Zr2Nb2CO3 [Cmmm], on the lattice of Zr2Nb2CN3 by HSE06 → calculated bandgap 0.00 eV
Ba<sub>2</sub>ScSbO<sub>6</sub> [Fm-3m, no. 225] by r²SCAN → calculated bandgap 4.19 eV [experiment: band gap 4.2 eV (powder, diffuse reflectance)]
MgPb<sub>3</sub>SnS<sub>5</sub> [R3m, no. 160], ε_[0001] = -1.2%, uniaxial by HSE06 → calculated bandgap 0.61 eV
InBPSb [R3m, no. 160], ε_[0001] = -1%, uniaxial by HSE06 → calculated bandgap 1.12 eV
Ta<sub>2</sub>CoRu<sub>5</sub> [I4/mmm, no. 139] by HISS → calculated bandgap 0.00 eV
grumiplucite (HgBi2S4) [C2/m] by r²SCAN → calculated bandgap 1.50 eV [experiment: band gap 1.41 eV (powder, diffuse reflectance)]
AgAlGeSe2S2 [C2] by WC → calculated bandgap 1.52 eV
Ga2AlAsBi2 [P3m1], on the lattice of Ga2AlAsSb2 by HISS → calculated bandgap 0.00 eV
TiNiSi<sub>4</sub> [R-3m, no. 166] by HSE06 → calculated bandgap 0.00 eV
KSrCO3F [P-6m2], -1% biaxial strain in the (0001) plane by HSE06@PBE → calculated bandgap 5.99 eV [experiment: unstrained KSrCO3F (P-6m2): optical gap 6.36 eV (single crystal, UV transmission cut-off wavelength)]
Sc<sub>3</sub>IrPt<sub>2</sub> [C2/m, no. 12] by HISS → calculated bandgap 0.00 eV
InTaSe<sub>4</sub> [P2/c, no. 13], ε_[100] = +2%, uniaxial by r²SCAN (remark: doubtful: the gap is so narrow that the bands may be crossed or inverted) → calculated bandgap 0.04 eV
Sr<sub>2</sub>CaSnTe<sub>4</sub> [P2/m, no. 10] by HISS+SOC → calculated bandgap 2.28 eV
ordered Sn<sub>0.2</sub>Si<sub>0.4</sub>Ge<sub>0.4</sub> [Cm, no. 8], pressurized to 0.5 GPa by AK13 → calculated bandgap 1.00 eV
LaVO<sub>4</sub> [I4<sub>1</sub>/a, no. 88] by CAM-B3LYP → calculated bandgap 8.05 eV [experiment: LaVO4 (monoclinic monazite, P21/c): band gap 3.4 eV (powder, 300 K, diffuse reflectance)]
TiPtAl5 [P4/mmm] by BLYP → calculated bandgap 0.00 eV